GGA-PBE run on inverse spinel cobalt gallate [#74] finished: spin moment of Co = 2.46 μB
rVV10 run on MoPt2-type VPt2 [#71] finished: spin moment of V = 0.00 μB
r2SCAN+rVV10 run on cubic STO [#221] finished: formation energy = -3.53 eV/atom; vs observed: formation enthalpy -400.9 kcal/mol, or -3.477 eV/atom (298 K)
revPBE+D3 run on BaIn2O4 [#14] finished: lattice constant a = 10.470 Å, lattice constant b = 5.887 Å, lattice constant c = 14.548 Å, cell angle β = 109.82 degrees
optB88-vdW run on TaPt3 [#11] finished: volume = 16.0 Å³/atom; vs observed: volume 15.35 Å³/atom (diffraction)
LAK run on cubic lanthana [#206] finished: volume = 18.9 Å³/atom; vs observed: volume 18.62 Å³/atom (diffraction)
HSEsol run on rutile titania [#136] finished: elastic constant C33 = 561 GPa, elastic constant C44 = 136 GPa, elastic constant C66 = 256 GPa; vs observed: C33 484 GPa (single crystal, 300 K), C44 124.43 GPa (rutile, single crystal, 298 K), C66 192 GPa (rutile, 298 K)
G0W0 from HSE06 run on CdI2-type manganese iodide, structure optimized with r2SCAN+rVV10+U finished: computed band gap = 4.49 eV; vs observed: MnI2 (P-3m1): band gap 4.4 eV (film, 1 layer, scanning tunnelling microscopy and spectroscopy)
AM05 run on B2 cesium bromide finished: longitudinal speed of sound = 2.21 km/s, transverse speed of sound = 1.26 km/s, Debye temperature = 119 K; vs observed: longitudinal speed of sound 2.464 km/s (CsCl structure, polycrystal, derived from elastic constants and density, VRH average), transverse speed of sound 1.413 km/s (CsCl type, single crystal, 286 K, Hill average of single-crystal constants, ultrasonic pulse), Debye temperature 148 K
GGA-PBE run on ceria (cerium dioxide) (remark: of the electrons alone, at long wavelengths) finished: refractive index = 2.80, birefringence = 0.000; vs observed: refractive index 2.2 (cubic, at 5000 nm)
GGA-PBE run on zircon-type ytterbium orthophosphate finished: formation energy = -2.70 eV/atom; vs observed: formation enthalpy -1937 kJ/mol (powder, 298 K, oxide-melt drop solution calorimetry)
HSEsol run on Ba2Cu3O4Cl2 [#139] finished: volume = 18.7 Å³/atom; vs observed: volume 19.10 Å³/atom (diffraction)